When the (100) monoclinic RbAgO2 surface (space group C2/c) (6.5 Å thick) is calculated with hybrid DFT (HSE06), the theoretical smallest valence-to-conduction band gap at the same k-point is 3.351 eV.
We ran GW (G₀W₀@PBE) on orthorhombic KLiO (space group Cmce) and found that its theoretical smallest valence-to-conduction band gap at the same k-point is 4.142 eV.
We ran optPBE-vdW on the (010) double perovskite LiLa2SbO6 surface (5.7 Å thick) and found that its theoretical smallest valence-to-conduction band gap at the same k-point is 2.446 eV.
When a (100)-oriented slab of Rb2NbO3F (thickness of about 10 Å, with substitution of the outermost Rb by Cs) is calculated with DFT (r2SCAN), the theoretical smallest valence-to-conduction band gap at the same k-point is 1.352 eV.
We ran DFT (LDA) on the (010) monoclinic Pb3CdSeTe3 surface (space group Cm) (4.4 Å thick) and found that its theoretical smallest valence-to-conduction band gap at the same k-point is 1.675 eV.
We ran DFT (r2SCAN) on the (010) monoclinic In2TiF6 surface (space group C2/m) (3.8 Å thick) and found that its theoretical smallest valence-to-conduction band gap at the same k-point is 2.755 eV.
We ran hybrid DFT (HSE06) on the (11-20) hexagonal SrZnOTe surface (space group P6_3mc) (10.4 Å thick) and found that its theoretical smallest valence-to-conduction band gap at the same k-point is 3.147 eV.
When the (100) surface of K2AgAuS2 (space group C2/m) (12.1 Å film) is calculated with TASK, the theoretical smallest valence-to-conduction band gap at the same k-point is 3.485 eV.
Measurements on bulk TlSbS2 (P-1) find a smallest direct gap of 1.69 eV (300 K, reflectivity). We ran sX-LDA on the (001) facet of weissbergite (TlSbS2) (11.2 Å thick) and found that its theoretical smallest valence-to-conduction band gap at the same k-point is 1.843 eV.
We ran HISS on the (100) surface of La2PdO2 (space group I4/mmm) (7.9 Å film) and found that its theoretical smallest valence-to-conduction band gap at the same k-point is 0.576 eV.
We ran HSEsol on the (010) surface of IrSiTe (space group P21/c) (12.5 Å film) and found that its theoretical smallest valence-to-conduction band gap at the same k-point is 0.648 eV.
We ran HSEsol on the (110) surface of CuGaOS (space group P21/c) (8.9 Å film) and found that its theoretical smallest valence-to-conduction band gap at the same k-point is 2.322 eV.
We ran r2SCAN+D3(BJ) on the (010) monoclinic CaScCuSe3 surface (space group P2_1/m) (7.7 Å thick) and found that its theoretical smallest valence-to-conduction band gap at the same k-point is 1.682 eV.
We ran HSE12 on a (001)-oriented slab of CsLiPbSe2 (approximately 10 Å thick, indexed in the ordered unit cell, with Rb on the outermost Cs sites) and found that its theoretical smallest valence-to-conduction band gap at the same k-point is 2.515 eV.
Experiment gives bulk Y2Ti2O5S2 (Ruddlesden-Popper type layered perovskite, tetragonal, I4/mmm) a band gap of 1.9 eV (powder, UV-vis diffuse reflectance spectroscopy). We ran hybrid DFT (HSE06) on the (101) tetragonal Y2Ti2O5S2 surface (space group I4/mmm) (11.1 Å thick) and found that its theoretical smallest valence-to-conduction band gap at the same k-point is 2.130 eV.
When hexagonal NaO (space group P6_3/mmc) is calculated with TASK, the theoretical smallest valence-to-conduction band gap at the same k-point is 3.727 eV.